Calculated properties

formula  symmetry  case  functional  remark  result  measured
Ti3P2S3  P-62m  -  r2SCAN  doubtful  density of states within about 0.2 eV of the Fermi energy 0.209 states/eV per atom  -
NaZn2 intermetallic  P6/mmm  -  PBE+D3(BJ)  -  density of states within about 0.2 eV of the Fermi energy 0.307 states/eV per atom; mean Fermi velocity ⟨vF⟩ 10.09 10⁵ m/s  -
Ba2RuNbO6  P4/mmm  +3% biaxial strain in the (001) plane  PBE  -  density of states within about 0.2 eV of the Fermi energy 0.285 states/eV per atom; spin polarization near EF -47.74 %; largest single-site spin moment (m_max) 1.027 Bohr magnetons; strain-induced change in total energy 23.61 meV per atom; mean in-plane stress σ∥ (positive = tensile) 8.916 GPa  -
tin germanide Sn3Ge5  Cm  sheared by +2.25% between the [010] and [100] axes  PBEsol  -  density of states within about 0.2 eV of the Fermi energy 0.157 states/eV per atom  -
cadmium tin sulfide CdSnS2  P4mm  1 GPa  LDA  -  density of states within about 0.2 eV of the Fermi energy 0.242 states/eV per atom; mean Fermi velocity ⟨vF⟩ 4.620 10⁵ m/s  -
Co3NiCu3Zn intermetallic  P-6m2  8 GPa  PW91  -  density of states within about 0.2 eV of the Fermi energy 0.808 states/eV per atom; spin polarization near EF -52.39 %; largest single-site spin moment (m_max) 1.482 Bohr magnetons  -
In2NSb  Pmn2_1  -  PBE  doubtful  density of states within about 0.2 eV of the Fermi energy 0.280 states/eV per atom  -
AgCuNiSn intermetallic  Pmn2_1  -  rev-vdW-DF2  -  density of states within about 0.2 eV of the Fermi energy 0.425 states/eV per atom  -
WVS2Te2  -  sheet, +1.5% biaxial strain in its plane  PBE  -  density of states within about 0.2 eV of the Fermi energy 0.559 states/eV per atom; largest single-site spin moment (m_max) 0.001 Bohr magnetons; strain-induced change in total energy 4.833 meV per atom; mean normal membrane stress (tension positive) 1.593 N/m  -
HfTaSiGe  Pm  -  r2SCAN  -  density of states within about 0.2 eV of the Fermi energy 0.469 states/eV per atom  -
Ti4Co5Ni intermetallic  P4/mmm  under biaxial strain of +1% in the (110) plane  AM05  -  density of states within about 0.2 eV of the Fermi energy 1.276 states/eV per atom; largest single-site spin moment (m_max) 0.002 Bohr magnetons  -
In2AlN2Sb  P3m1  -  PBEsol  doubtful  density of states within about 0.2 eV of the Fermi energy 0.237 states/eV per atom  -
shandite-type Co3Sn2S2  -  under biaxial strain of -3% in the (11-20) plane  PBEsol  -  density of states within about 0.2 eV of the Fermi energy 0.481 states/eV per atom; spin polarization near EF 23.44 %; largest single-site spin moment (m_max) 0.339 Bohr magnetons; strain-induced change in total energy 21.33 meV per atom; mean in-plane stress σ∥ (positive = tensile) -7.663 GPa  unstrained Co3Sn2S2 (rhombohedral shandite, R-3m): ordered moment = 0.33 μB (single crystal, for Co, 10 K, SQUID hysteresis loop)
tin silicide SnSi7  P3m1  under biaxial strain of -2% in the (0001) plane  PBEsol  -  density of states within about 0.2 eV of the Fermi energy 0.122 states/eV per atom; strain-induced change in total energy 10.32 meV per atom; mean in-plane stress σ∥ (positive = tensile) -3.966 GPa  -
TiMo7  C2/m  -  PBEsol  -  density of states within about 0.2 eV of the Fermi energy 0.505 states/eV per atom  -
Zr3N2  R3m  -  LDA  -  density of states within about 0.2 eV of the Fermi energy 0.746 states/eV per atom  -
L12 AuCu3  Pm-3m  -  PBE  -  density of states within about 0.2 eV of the Fermi energy 0.256 states/eV per atom  -
niobium hemicarbide  P-3m1  under biaxial strain of +1.6% in the (0001) plane  r2SCAN  -  density of states within about 0.2 eV of the Fermi energy 0.367 states/eV per atom  -
Sc2Pd3Al3 intermetallic  P-4m2  under biaxial strain of +1.5% in the (001) plane  r2SCAN  -  density of states within about 0.2 eV of the Fermi energy 0.730 states/eV per atom; strain-induced change in total energy 3.575 meV per atom; mean in-plane stress σ∥ (positive = tensile) 2.002 GPa  -
Ga2AsBi  P-4m2  1.5 GPa  optB86b-vdW  -  density of states within about 0.2 eV of the Fermi energy 0.417 states/eV per atom; mean Fermi velocity ⟨vF⟩ 9.997 10⁵ m/s  -
Ca2AgSn intermetallic  Amm2  under biaxial strain of +2.4% in the (100) plane  PBEsol  doubtful: the k-mesh, or the interpolation on it, may be too coarse  density of states within about 0.2 eV of the Fermi energy 0.577 states/eV per atom; mean Fermi velocity ⟨vF⟩ 4.148 10⁵ m/s  -
Mn3RhN  Pm-3m  -  r2SCAN  doubtful: a missing or small moment may come from starting with too little spin, or none  density of states within about 0.2 eV of the Fermi energy 1.290 states/eV per atom  -
vanadium(IV) selenide  P-3m1  -  LDA (VWN)  not the ground state  density of states within about 0.2 eV of the Fermi energy 0.787 states/eV per atom; mean Fermi velocity ⟨vF⟩ 3.116 10⁵ m/s; largest single-site spin moment (m_max) 0.000 Bohr magnetons  -
WMoRu2Co4 intermetallic  Amm2  -  r2SCAN  -  density of states within about 0.2 eV of the Fermi energy 0.700 states/eV per atom  -